Computed values

compound, space group, case, observed, method, remark, result
Na2MnRhF7, "Imma, No. 74", -, -, PBE+U, -, lattice constant a 7.512 Å; lattice constant b 10.71 Å; lattice constant c 7.636 Å
Pb3HfSn2O9, "Cmmm, No. 65", in the Pb3HfTi2O9 lattice, -, r²SCAN, -, mean distance to the nearest neighbour 2.154 Å; mean distance from the Sn site to its 6 nearest neighbours 1.999 Å
ordered W0.5Mo0.5Te2, "Pmn21, No. 31", +1% isotropic strain within the (001) plane, -, PBE+D3(BJ), "doubtful: the cells may differ in a second way, such as a distortion that only some of them made, so their differences needn't come from the stated change", "density of states within about 0.4 eV of the Fermi level 0.343 states/eV per atom; energy relative to the unstrained cell 3.083 meV/atom; mean in-plane stress, positive in tension 1.550 GPa"
Hf2TiNbN4, "Cmmm, No. 65", -, -, PBEsol, -, lattice constant a 6.250 Å; lattice constant b 8.802 Å; lattice constant c 3.101 Å; density 10.78 g/cm³; mean distance to the nearest neighbour 2.178 Å; shortest distance from N to its first shell of neighbours 2.153 Å
w-InN, -, "ε_[0001] = -1.5%, uniaxial", "InN (F-43m): highest zone-centre phonon = 457 cm⁻¹ (film, Raman scattering)", PBE, without LO-TO splitting, top optical phonon 544 cm-1
beta-Sn, I41/amd, -3% biaxial strain in the (001) plane, -, PBE, -, strain normal to the (001) plane 2.061 %
CeNi4Cd, "F-43m, No. 216", "ε_[001] = -1.5%, uniaxial", unstrained CeNi4Cd (F-43m): volume = 14.72 Å³/atom (diffraction), PBE, -, volume 15 Å³/atom
orthorhombic perovskite LaYO3, -, Pnma starting geometry, -, MACE-MPA-0 (machine-learned potential), -, volume 16 Å³/atom
Pb2SnSe3, P-3m1, -, -, PBEsol, -, volume 28 Å³/atom
Sm2Mn17C3, R-3m, -, -, PBE, -, energy of formation -0.1 eV/atom
W2CrO9, Cmmm, on the lattice of W2MoO9, -, vdW-DF2, -, density of states within about 0.4 eV of the Fermi level 0.271 states/eV per atom; spin polarisation near the Fermi level -20.64 %; largest spin moment on one atom 0.177 μB
ordered SrTe0.75Se0.25, "Pm-3m, No. 221", -, -, SevenNet-0 (machine-learned potential), -, bulk modulus 34 GPa